Computed values

r²SCAN predicts that Hf<sub>2</sub>NbFe in P4/mmm, No. 123 has a states at the Fermi level per eV per atom of its element (Hf 5d) of 0.54, a states at the Fermi level per eV per atom of its element (Nb 4d) of 0.91 and a states at the Fermi level per eV per atom of its element (Fe 3d) of 0.48.
r2SCAN+rVV10 predicts that CdIn<sub>4</sub>I<sub>6</sub> in P4/mnc, No. 128 has a volume of 35.5 Å³/atom. In experiments on it, the volume is 36.39 Å³/atom (diffraction).